{"compound": "GaAcN2", "space_group": "P2_12_12_1", "method": "DFT (r2SCAN)", "remark": "without LO-TO splitting", "highest-frequency Γ mode without LO–TO splitting [1/cm]": 628}
{"compound": "AlReSi", "space_group": "I4mm", "method": "DFT (r2SCAN)", "remark": "without LO-TO splitting", "highest-frequency Γ mode without LO–TO splitting [1/cm]": 481}
{"compound": "yttrium orthoniobate (YNbO4)", "space_group": "P2/c", "method": "DFT (r2SCAN)", "remark": "without LO-TO splitting", "highest-frequency Γ mode without LO–TO splitting [1/cm]": 805, "experiment": "YNbO4 (M fergusonite (monoclinic), C2/c): highest zone-centre phonon = 815 cm⁻¹ (powder, Raman-active modes only, Raman spectroscopy)"}
{"compound": "Ti2Lu2La3KO12", "space_group": "Pn-3", "method": "PBE0", "remark": "without LO-TO splitting", "highest-frequency Γ mode without LO–TO splitting [1/cm]": 760}
{"compound": "magnesium tungsten oxide (MgWO4)", "space_group": "C2/m", "method": "r2SCANh", "remark": "without LO-TO splitting", "highest-frequency Γ mode without LO–TO splitting [1/cm]": 1033, "experiment": "MgWO4 (wolframite, P2/c): highest zone-centre phonon = 916.8 cm⁻¹ (298 K, highest Raman-active mode, Ag; infrared modes not listed, Raman spectroscopy)"}
{"compound": "Sn2TiSiO6", "space_group": "R3m", "method": "hybrid DFT (HSE06)", "remark": "without LO-TO splitting", "highest-frequency Γ mode without LO–TO splitting [1/cm]": 826}
{"compound": "RaLaGaTiO6", "space_group": "R3", "method": "r2SCANh", "remark": "without LO-TO splitting", "highest-frequency Γ mode without LO–TO splitting [1/cm]": 740}
{"compound": "V3Ta3Ti2O16", "space_group": "P-1", "method": "DFT (r2SCAN)", "remark": "without LO-TO splitting", "highest-frequency Γ mode without LO–TO splitting [1/cm]": 852}
{"compound": "cubic gallium(III) phosphide", "method": "r2SCANh", "remark": "without LO-TO splitting", "highest-frequency Γ mode without LO–TO splitting [1/cm]": 364, "experiment": "highest zone-centre phonon = 365 cm⁻¹ (zincblende, quoted experimental phonon frequency)"}
{"compound": "Nb3V5O20", "space_group": "P4/n", "method": "r2SCAN+U", "remark": "without LO-TO splitting", "highest-frequency Γ mode without LO–TO splitting [1/cm]": 1038}
{"compound": "BeCrO4", "space_group": "I-4", "method": "r2SCAN+U", "remark": "without LO-TO splitting", "highest-frequency Γ mode without LO–TO splitting [1/cm]": 997}
{"compound": "ZnWO4", "space_group": "P2/c", "method": "r2SCANh", "remark": "without LO-TO splitting", "highest-frequency Γ mode without LO–TO splitting [1/cm]": 923, "experiment": "highest zone-centre phonon = 908 cm⁻¹ (wolframite, monoclinic, powder, 300 K, Raman scattering)"}